Calculated properties

When Fe5Ga (space group #65) (+1.6% biaxial strain in the (001) plane) is calculated with DFT-HSE06, the density of states within about 0.2 eV of the Fermi level is 0.284 states/eV per atom, the spin polarisation near the Fermi level is -25.82 %, the largest spin moment on one atom is 3.086 μB, the energy relative to the unstrained cell is 3.342 meV/atom and the mean in-plane stress, positive in tension is 2.581 GPa.

When CdZn3O4 (space group Pmm2) is calculated with sX-LDA, the calculated band gap is 1.96 eV. Measurements on CdZn3O4 (alloy, P63mc) find a band gap of 2.46 eV (film, near-band-edge luminescence).

We ran r²SCAN+rVV10 on TaRuCo (space group #194) and found that its formation energy is -0.24 eV/atom.

We ran r²SCAN-L on V2CoC (space group #160) and found that its net magnetic moment is 0.16 μB/atom.

When B7N4P3 (space group #119) is calculated with DFT-PBEsol, the volume is 8.1 Å³/atom.

We ran MACE-MPA-0 (machine-learned potential) on Tl2Ga2SSe3 (space group #160) (remark: doubtful: it includes the strain energy of another functional's geometry) and found that its formation energy is -0.31 eV/atom.

We ran PET-MAD-S 1.6 (machine-learned potential) on Cs2Na2Mg4Sb3As (space group I4mm) and found that its formation energy is -0.69 eV/atom.

When PdSi (space group P4/nmm) is calculated with DFT-PBEsol, the volume is 14.0 Å³/atom. In experiments on PdSi (Pnma), the volume is 14.51 Å³/atom (diffraction).

When ZrNbCO (space group #123) (on the lattice of ZrNbCN) is calculated with WC, the density of states within about 0.2 eV of the Fermi level is 0.388 states/eV per atom and the mean Fermi velocity is 7.480 10⁵ m/s.

When rhombohedral Sb (space group #166) is calculated with DFT (LDA), the highest zone-centre vibration of the computed cell is 152.7 cm⁻¹.

We ran r²SCAN+SOC on Ba2ZrNbO6 (space group #225) (at 6 GPa) and found that its calculated band gap is 0.00 eV.

We ran DFT (LDA) on Cu2SnS3 (space group #9) (at 9 GPa) and found that its calculated band gap is 0.00 eV.

We ran r²SCAN+SOC on Ba2In3Sn (space group Cm) and found that its density of states within about 0.2 eV of the Fermi level is 0.385 states/eV per atom.

We ran DFT-PBEsol on Pt2CuAl3 (space group #164) and found that its bulk modulus is 176 GPa.

We ran HSE12 on cubic Laves phase NbCo2 and found that its volume is 12.3 Å³/atom. Measurements on it find a volume of 12.95 Å³/atom (diffraction).

When HfWSi2C4 (space group #156) is calculated with DFT-r2SCAN, the lowest optical phonon at the zone centre (negative if imaginary) is 58.52 cm⁻¹.

When CoInSi (space group P21/m) (+2% biaxial strain in the (010) plane) is calculated with r²SCAN+rVV10, the density of states within about 0.2 eV of the Fermi level is 0.515 states/eV per atom, the energy relative to the unstrained cell is 8.256 meV/atom and the mean in-plane stress, positive in tension is 4.157 GPa.

We ran optB86b-vdW on CaIrSn (space group #129) (+3% biaxial strain in the (001) plane) and found that its density of states within about 0.2 eV of the Fermi level is 0.651 states/eV per atom.

We ran DFT-r2SCAN on Li2MgThTe4 (space group P2/m) and found that its mean electron effective mass is 0.58 m_e.

We ran DFT-r2SCAN on LaNi2P2 (space group #139) and found that its lowest optical phonon at the zone centre (negative if imaginary) is 83.62 cm⁻¹.

When CsErS2 (space group #166) (+1.2% biaxial strain in the (0001) plane) is calculated with PET-OMat-S (machine-learned potential) (remark: without LO-TO splitting), the highest zone-center phonon frequency is 260 cm-1.

We ran DFT-PBEsol on Ba2ZnWO6 (space group #225) and found that its lowest optical phonon at the zone centre (negative if imaginary) is 105.5 cm⁻¹.

We ran DFT-PBEsol on HfS2 (space group #62) (remark: without LO-TO splitting) and found that its highest zone-center phonon frequency is 370 cm-1. When HfS2 (P-3m1) is measured, the highest zone-centre phonon is 336 cm⁻¹ (single crystal, Raman scattering).

We ran vdW-DF-C09 on NaICl6 (space group #148) and found that its lowest optical phonon at the zone centre (negative if imaginary) is 58.95 cm⁻¹.

When Fe2PtPd (space group #123) (+1.6% biaxial strain in the (001) plane) is calculated with HISS (remark: doubtful: it relaxed to a cell whose proportions differ from the given one's by over 8%), the density of states within about 0.2 eV of the Fermi level is 0.260 states/eV per atom, the spin polarisation near the Fermi level is -40.07 %, the largest spin moment on one atom is 3.598 μB, the energy relative to the unstrained cell is 4.024 meV/atom and the mean in-plane stress, positive in tension is 2.779 GPa.

When In2Ga2AlP5 (space group #160) is calculated with DFT-HSE06, the calculated band gap is 1.76 eV.

When ZrScAg2Ga2 (space group #12) is calculated with PET-OMat-S (machine-learned potential), the highest zone-centre vibration of the computed cell is 236.7 cm⁻¹ and the energy of mixing from ScAgGa and ZrAgGa in the P63/mmc structure is 1.962 meV/atom.

When LuRu2P2 (space group I4/mmm) is calculated with DFT-r2SCAN, the bulk modulus is 189 GPa.

When PdTe2 (space group #164) is calculated with DFT-PBEsol, the lowest optical phonon at the zone centre (negative if imaginary) is 81.13 cm⁻¹.

When fluorite-type PtSn2 (space group #225) is calculated with DFT-r2SCAN, the lowest optical phonon at the zone centre (negative if imaginary) is 129.4 cm⁻¹.

We ran DFT-r2SCAN on ZnCd3Te4 (space group #25) and found that its lowest optical phonon at the zone centre (negative if imaginary) is 33.47 cm⁻¹, its mean lattice thermal conductivity at 300 K is 4.641 W/(m K) and its mean lattice thermal conductivity at 300 K with a single isotope of each element is 4.710 W/(m K).

We ran DFT-r2SCAN on cubic Heusler Mn3Ga (remark: not the ground state; doubtful) and found that its lowest optical phonon at the zone centre (negative if imaginary) is 200.0 cm⁻¹.